According to DFT (PBEsol), ZnIn2PbCl6 (R3) has a density of 4.301 g/cm³, a mean distance to the nearest neighbour of 2.619 Å, a lattice constant a of 7.330 Å, a lattice constant c of 17.80 Å and a mean distance from the Zn site to its 6 nearest neighbours of 2.451 Å. According to DFT (r2SCAN), orthorhombic Cs4Au2BiSb (No. 38) has an energy of formation of -0.6 eV/atom. At the DFT (r2SCAN) level, Zr3C2 (P-3m1) shows a lattice constant a of 3.349 Å, a lattice constant c of 8.102 Å, a density of 6.282 g/cm³ and a mean distance to the nearest neighbour of 2.285 Å. According to hybrid DFT (HSE06), monoclinic Ta2Nb (No. 12) has a volume of 18 Å³/atom. At the MACE-MPA-0 (machine-learned potential) level, orthorhombic ZnV2O6 (zinc metavanadate) (No. 38) (at 2 GPa) shows a volume of 15 Å³/atom. Experimentally, ZnV2O6 (C2) at ambient pressure has a volume of 11.07 Å³/atom (diffraction). According to DFT (r2SCAN), monoclinic Cs5K3S2Se2 (No. 8) (-2.4% uniaxial strain along [100]) (remark: without LO-TO splitting) has a top optical phonon of 174 cm-1. At the DFT (r2SCAN) level, orthorhombic TaNbNi (No. 65) shows a mean distance from Nb to its 12 nearest neighbours of 2.842 Å. At the PET-MAD-S 1.6 (machine-learned potential) level, La6InPb3 (Pmm2) shows a lowest optical phonon at the zone centre (negative if imaginary) of 28.60 cm⁻¹. At the DFT (r2SCAN) level, BaAlGaPo4 (I222) shows an energy of formation of -0.8 eV/atom. At the PET-OMAD-S (machine-learned potential) level, trigonal ScPd2Ga2 (No. 164) shows an elastic constant C44 of 15.39 GPa, a Poisson's ratio (Hill average) of 0.367, a longitudinal speed of sound in a polycrystal of 4.543 km/s, a transverse speed of sound in a polycrystal of 2.084 km/s and an elastic Debye temperature of 270.4 K. At the PET-OMat-S (machine-learned potential) level, tetragonal ordered In0.5Ga0.5Bi (No. 122) shows a shear modulus (Hill average) of 15.17 GPa, a Young's modulus (Hill average) of 39.35 GPa, an elastic constant C11 of 45.45 GPa, an elastic constant C12 of 25.65 GPa, an elastic constant C13 of 25.91 GPa and an elastic constant C33 of 44.64 GPa. At the DFT (r2SCAN) level, cubic MgGa3 (No. 221) shows a volume of 18 Å³/atom. At the PBEsol+DMFT level, CuAu-I-type MnPd (remark: not the ground state) shows a largest lasting moment of a d shell in the paramagnet of 3.986 μB and a largest instantaneous moment of a d shell of 4.063 μB. At the DFT (r2SCAN) level, tetragonal LaScGa2 (No. 123) (+0.5% uniaxial strain along [001]) shows a lowest optical phonon at the zone centre (negative if imaginary) of 82.84 cm⁻¹. At the DFT (PBEsol) level, tetragonal W2SeO5 (No. 139) shows a volume of 16 Å³/atom. According to DFT (r2SCAN), NiAuSn (I4/mmm) (+0.75% uniaxial strain along [100]) has a lowest optical phonon at the zone centre (negative if imaginary) of 57.59 cm⁻¹. According to HISS, TaAu3 (P4/mmm) has a calculated band gap of 0.0 eV. According to hybrid DFT (HSE06), tetragonal ZrAl2Ge (No. 139) has a density of states within about 0.2 eV of the Fermi level of 0.327 states/eV per atom and a mean Fermi velocity of 5.960 10⁵ m/s. At the HSE03 level, ω-Nb (P6/mmm) shows a density of states within about 0.2 eV of the Fermi level of 0.914 states/eV per atom and a mean Fermi velocity of 4.715 10⁵ m/s. At the DFT (r2SCAN) level, tetragonal Ba3PtO4 (No. 139) (+0.5% biaxial strain in the (001) plane) (remark: without LO-TO splitting) shows a top optical phonon of 612 cm-1. At the WC level, tetragonal Ga2AlP3 (No. 119) shows a calculated band gap of 1.5 eV. According to hybrid DFT (HSE06), monoclinic Pb6SSe5 (No. 12) (-0.5% biaxial strain in the (100) plane) has a volume of 29 Å³/atom. At the DFT-LDA level, trigonal HfTi5C3 (No. 157) (remark: doubtful: it includes the strain energy of another functional's geometry) shows an energy of formation of -0.7 eV/atom. According to PET-OMat-S+D3(BJ) (machine-learned potential), orthorhombic Li4CuNBrCl (No. 44) (+1% biaxial strain in the (010) plane) has an energy relative to the unstrained cell of 1.340 meV/atom and a mean in-plane stress, positive in tension of 1.279 GPa. According to HSE12, PtMn (Pm-3m) (on the lattice of NiMn) has a calculated band gap of 0.0 eV. Measurements on unstrained PtMn (P4/mmm) find a band gap of 0 eV (metallic, no gap). According to AM05, tetragonal ordered Ba0.5Sr0.25Ca0.25 (No. 99) has an energy of formation of 0.0 eV/atom. At the optB88-vdW level, tetragonal HfPtPdCu (No. 119) (remark: without LO-TO splitting) shows a top optical phonon of 178 cm-1. At the DFT-LDA level, tetragonal Ni3ZnAl2 (No. 123) shows an energy of formation of -0.6 eV/atom. At the hybrid DFT (HSE06) level, tetragonal Li2TlAsO4 (No. 121) shows an energy of formation of -1.6 eV/atom. According to HISS, orthorhombic TiMo2TaSi4 (No. 25) (+1.5% uniaxial strain along [010]) has a calculated band gap of 0.0 eV. According to DFT (PBEsol), orthorhombic Ba2PdCu (No. 38) has a Poisson's ratio (Hill average) of 0.288, a longitudinal speed of sound in a polycrystal of 2.683 km/s, a transverse speed of sound in a polycrystal of 1.464 km/s and an elastic Debye temperature of 157.2 K. According to DFT (r2SCAN), rhombohedral CdHfN2 (No. 166) (+1.6% biaxial strain in the (0001) plane) has a lattice constant a of 3.338 Å, a lattice constant c of 16.09 Å, a density of 10.23 g/cm³, a mean distance to the nearest neighbour of 2.293 Å, a shortest distance from Cd to its first shell of neighbours of 2.477 Å and a longest distance from Cd to its first shell of neighbours of 2.477 Å.